| Crystal | Space group | System | Method | Remark | Result | measured |
|---|---|---|---|---|---|---|
| Sc2ZnAl3 | R-3m | - | SCAN+rVV10 | - | density of states N(E) averaged over approximately E_F ± 0.2 eV 0.656 states/eV per atom | - |
| Ti2Hf3WC3 | P3m1 | - | HSE12s+SOC | - | density of states N(E) averaged over approximately E_F ± 0.2 eV 0.542 states/eV per atom | - |
| B20 RuSi | - | +0.5% uniaxial strain along [110] | SOGGA11 | - | calculated E_g^dir 0.292 eV | unstrained RuSi (P213): band gap = 0.26 eV (electrical transport) |
| LaNi3Si | P4mm | on the lattice of LaPd3Si | vdW-DF3-opt1 | - | density of states N(E) averaged over approximately E_F ± 0.2 eV 0.843 states/eV per atom | - |
| Na2RbOCl | No. 127 | - | DFT-PBEsol | - | E_f -1.42 eV/atom | - |
| Ni2Pt7 | No. 162 | +0.8% biaxial strain in the (11-20) plane | hybrid DFT (HSE06) | - | density of states N(E) averaged over approximately E_F ± 0.2 eV 0.506 states/eV per atom; electron spin polarization in an energy window around E_F -10.95 %; largest single-site spin moment (m_max) 1.492 μ_B; E(ε) − E(0) 1.890 meV per atom; ⟨σ_∥⟩ (tension positive) 2.675 GPa | - |
| Sc6Sn2SiTe3 | C2/m | at 2 GPa | DFT (r2SCAN) | - | softest optical mode frequency at q = 0 (negative if unstable) 75.49 1/cm | - |
| MgY3O | Pm-3m | - | MACE-MPA-0 (machine-learned potential) | without LO-TO splitting | highest phonon wavenumber at q = 0 (without LO–TO splitting) 328 1/cm | - |